Computed values

## AlNaSe₂ (C2/c), (001) biaxial strain, ε = -0.8%
DFT-PBEsol results
calculated min. direct gap: 2.495 eV

## SnFr₂Cl₄ (I4/mmm), with the lattice vectors of Fr₂GeCl₄
hybrid DFT (HSE06) results
calculated min. direct gap: 1.544 eV

## GaCd₂CuSe₄ (I-42m), with the lattice vectors of CuHg₂GaSe₄
DFT-PBEsol results
remark: doubtful: the gap is so narrow that the bands may be crossed or inverted
calculated min. direct gap: 0.102 eV

## AgIrS2 (R-3m)
r²SCAN0 results
calculated min. direct gap: 3.203 eV

## In₃AlP₃Sb (Pm)
hybrid DFT (HSE06) results
calculated min. direct gap: 0.915 eV

## SnIrNb (F-43m), under biaxial strain of +1.6% in the (001) plane, other dimensions fixed
SCAN results
calculated min. direct gap: 1.343 eV

## AlBN2 (P-4m2)
hybrid DFT (HSE06) results
calculated min. direct gap: 4.508 eV

## Au₂RbK₂CsP₂ (Pm), (001) biaxial strain, ε = -2%
hybrid DFT (HSE06) results
calculated min. direct gap: 1.456 eV
E_strained − E_unstrained: 1.590 meV/atom
average in-plane stress (tensile positive): -0.411 GPa

## ZnLiP (P6₃mc)
DFT (r2SCAN) results
calculated min. direct gap: 1.659 eV

## GaCdSbSe (R3m)
DD-r²SCANH results
calculated min. direct gap: 0.991 eV

## Sr₂STe (R-3m)
DFT (r2SCAN) results
calculated min. direct gap: 2.700 eV

## B5P3Sb2 (R3m), +2% biaxial strain in the (0001) plane
TASK results
calculated min. direct gap: 1.158 eV

## BiMg₄SbN₆ (Cm)
B3LYP results
calculated min. direct gap: 2.441 eV

## SnMgBr₆ (R-3), under biaxial strain of +3% in the (0001) plane, other dimensions fixed
hybrid DFT (HSE06) results
calculated min. direct gap: 2.219 eV
E_strained − E_unstrained: 5.981 meV/atom
average in-plane stress (tensile positive): 1.024 GPa

## Zn₃CdMgS₅ (R3m)
r²SCANh results
calculated min. direct gap: 2.913 eV

## ThNBr (P4/nmm), (001) biaxial strain, ε = -0.5%
DFT (LDA) results
remark: doubtful: it relaxed to a cell whose proportions differ from the given one's by over 8%
calculated min. direct gap: 2.319 eV

## alpha-V₂O₅, (100) biaxial strain, ε = +3%
optB88-vdW results
calculated min. direct gap: 2.264 eV
expt.: unstrained V2O5 (Pmmn): smallest direct gap 2.3 eV (powder, diffuse reflectance)

## CaFI (P4/nmm)
r²SCAN0 results
calculated min. direct gap: 6.560 eV

## B₃N₂As (I-4m2), under uniaxial strain of -1.2% in the [001] direction
DFT-PBEsol results
calculated min. direct gap: 0.855 eV

## Ac₃H₃I₂ClBr₃ (Cm)
HSE06+D3(BJ) results
calculated min. direct gap: 4.892 eV

## Be₂Cd₂S₃Se (R3m), under uniaxial strain of -1% in the [1-100] direction
sX-LDA results
calculated min. direct gap: 2.173 eV

## Hg₂CdMgS₄ (Pm)
r²SCAN+D3(BJ)-ATM results
calculated min. direct gap: 1.154 eV

## SrCaAuSb (F-43m), +0.75% uniaxial strain along [100]
hybrid DFT (HSE06) results
calculated min. direct gap: 0.675 eV
E_strained − E_unstrained: 0.264 meV/atom
σ (uniaxial, tension positive): 0.394 GPa

## Cu₂Sc₂S₂TeSe (Cm)
hybrid DFT (HSE06) results
calculated min. direct gap: 1.372 eV